When SnMg4SiO8 in P3m1, No. 156 (+1.5% uniaxial strain along [0001]) is calculated with DFT-LDA, the calculated lowest direct band-gap energy E_dir is 2.809 eV. When Zr2PbBaO6 in P4/mmm, No. 123 (-0.5% biaxial strain in the (001) plane) is calculated with DFT-LDA (remark: doubtful), the hole effective mass mh* harmonically averaged over directions is 1.481 m₀. We ran r2SCAN meta-GGA on MoRe3O12 in P4/mmm, No. 123 and found that its mass density is 6.551 g/cc, its average nearest-neighbor distance ⟨dNN⟩ is 1.876 Å, its a-axis lattice constant is 7.545 Å, its unit-cell edge length c is 3.769 Å and its ⟨d⟩ from the Re site to its 6 NNs is 1.881 Å. We ran PBE+U on MnNa5O5 in C2/c, No. 15 (spins alternating (001) planes) and found that its maximum site-projected spin moment is 2.307 μ_B and its energy relative to the FM-initialized state is 2.49 meV per Mn atom. Measurements on LiNiPO4 (Pnma) find an ordered moment of 2.2 μB (olivine, for Ni). We ran GGA-PBEsol on LiNiPO4 in Pnma (remark: not the ground state) and found that its maximum site-projected spin moment is 1.606 μ_B. When Zr2SrBaO6 in P4/mmm, No. 123 (+2.4% biaxial strain in the (001) plane) is calculated with rigid-ion Morse (force field), the volume is 15.2 Å³/atom. We ran PET-OMAD-S (machine-learned potential) on TaCu3Se3S in R3m, No. 160 (+0.5% biaxial strain in the (11-20) plane) and found that its E_strain is 0.257 meV atom⁻¹ and its ⟨σ∥⟩ (tension positive) is 0.372 GPa. When ZrWTa2Si4 in Pmm2, No. 25 is calculated with GGA-PBE, the DOS within ~0.2 eV of EF is 0.413 states/eV per atom. We ran GGA-PBE on InBN2 in P3m1, No. 156 (at 6 GPa) (remark: doubtful) and found that its average electronic part of the relative permittivity is 8.222. When CoTi in Pm-3m, No. 221 (-0.75% biaxial strain in the (001) plane) is calculated with PET-OMat-S (machine-learned potential), the E_strain is 0.968 meV atom⁻¹ and the ⟨σ∥⟩ (tension positive) is -1.555 GPa. When hexagonal CuS is calculated with GGA-PBE, the DOS within ~0.4 eV of EF is 0.327 states/eV per atom. When SiC (alpha, P63mc) is measured, the Young's modulus is 483 GPa (single crystal, whisker, along its axis). When SiC (phase not stated) is measured, the shear modulus is 179 GPa (ceramic, 293 K, sintered). When SiC in Imm2, No. 44 is calculated with PET-OMat-S (machine-learned potential), the modulus of rigidity (Hill average) is 133.3 GPa and the Young's modulus (Voigt–Reuss–Hill average) is 324.0 GPa. Experiment gives Mo (Im-3m) a C44 of 109.2 GPa (single crystal, 273 K), a Poisson's ratio of 0.307, a longitudinal speed of sound of 6.29 km/s (293 K), a transverse speed of sound of 3.35 km/s (polycrystal, 295 K) and a Debye temperature of 450 K (compiled low-temperature limit). When body-centered cubic Mo is calculated with GGA-PBE, the C44 is 100.2 GPa, the Poisson's ratio (Hill) is 0.300, the longitudinal wave velocity of the polycrystalline aggregate is 6.470 km s⁻¹, the polycrystalline shear wave velocity is 3.457 km s⁻¹ and the elastic Debye temperature θD is 456.9 K. When W4S5Se3 in Pm (+3% biaxial strain in the (001) plane, other dimensions held) is calculated with DFT-LDA, the calculated Eg is 0.50 eV. When In2EuAs2 (P63/mmc) is measured, the saturation moment per atom is 1.4 μB (hexagonal, single crystal, in a saturating field, 5 K, SQUID magnetisation). When In2EuAs2 in P6_3/mmc, No. 194 is calculated with PBE+U, the magnetization M is 1.40 Bohr magnetons per atom. We ran PBEsol+D3(BJ) on CdPTe3 in C2/m, No. 12 (-1.5% biaxial strain in the (001) plane) and found that its calculated lowest direct band-gap energy E_dir is 0.411 eV. In experiments on TaCu3Se4 (P-43m), the band gap is 2.36 eV (powder, optical measurement). We ran HSE06 hybrid DFT on sulvanite-type TaCu3Se4 and found that its calculated Eg is 2.55 eV. When VMo2WTe8 in Pm, No. 6 (-1.2% biaxial strain in the (001) plane) is calculated with DFT-LDA, the DOS within ~0.4 eV of EF is 0.367 states/eV per atom. Experiment gives SiO2 (P3221) a shear modulus of 44.3 GPa (295 K, Voigt-Reuss-Hill average of measured elastic constants) and a Young's modulus of 76 GPa (quartz, single crystal, whisker, tensile along whisker axis). We ran Tersoff (force field) on α-quartz SiO2 and found that its modulus of rigidity (Hill average) is 33.51 GPa, its Young's modulus (Voigt–Reuss–Hill average) is 87.04 GPa and its relative energy vs. the C2221 polymorph is -25.22 meV atom⁻¹. In experiments on InCuSe2 (I-42d), the formation enthalpy is -200 kJ/mol. We ran r2SCAN meta-GGA on α-InCuSe2 and found that its heat of formation is -0.56 eV atom⁻¹. When Mn4TiSnO8 in I-4m2 is calculated with PBE+U, the a-axis lattice constant is 6.274 Å and the unit-cell edge length c is 8.842 Å. When CSi3 in P3m1, No. 156 (+1% uniaxial strain along [0001], other dimensions held) is calculated with GGA-PBE (remark: without LO-TO splitting), the maximum zone-center phonon frequency (no LO-TO splitting) is 682 cm⁻¹. We ran GGA-PBE on TaCu2N2Br in P-6m2, No. 187 and found that its DOS within ~0.2 eV of EF is 0.723 states/eV per atom. When AlYN2 in R3m, No. 160 is calculated with HSE06 hybrid DFT, the calculated lowest direct band-gap energy E_dir is 3.421 eV. When a sheet of HfSeTe is calculated with GGA-PBE (remark: doubtful), the WF is 4.74 eV. When VHfSe4 in P-3m1, No. 164 is calculated with PBE+D3(BJ), the DOS within ~0.2 eV of EF is 0.361 states/eV per atom, the electron spin polarization in an energy window around EF is 61.77 % and the maximum site-projected spin moment is 1.225 μ_B. When a 2D slab of ReNbS4 is calculated with HSE06@PBE, the calculated lowest direct band-gap energy E_dir is 1.980 eV. We ran GGA-PBE on GaInN2 in R-3m, No. 166 (remark: doubtful: the gap is so narrow that the bands may be inverted) and found that its average electron effective mass is 0.21 m₀. When InTlMg10 in C2, No. 5 (-3.6% biaxial strain in the (001) plane, other dimensions held) is calculated with revTPSS, the calculated Eg is 0.00 eV. We ran TPSS on Nb4CN3 in Pmm2 (+3.38% shear strain between [100] and [001]) and found that its DOS within ~0.4 eV of EF is 0.317 states/eV per atom, its E_strain is 7.871 meV atom⁻¹ and its shear stress σs is 6.672 GPa. We ran GGA-PBE on a 2D slab of IrCoCl6 (+0.75% biaxial strain in its plane) and found that its average nearest-neighbor distance ⟨dNN⟩ is 2.290 Å, its thickness d from the bottommost to the topmost atom is 2.547 Å, its d_min(Ir–first shell) is 2.358 Å and its d_max from Ir to its first coordination shell is 2.358 Å. We ran GGA-PBE on Ti3Ag in Pm-3m and found that its DOS(EF) is 2.330 states/eV per atom, its mean Fermi velocity ⟨vF⟩ is 1.433 10⁵ m/s, its modulus of rigidity (Hill average) is 28.38 GPa, its Young's modulus (Voigt–Reuss–Hill average) is 78.69 GPa, its C11 is 146.6 GPa and its C12 is 99.61 GPa.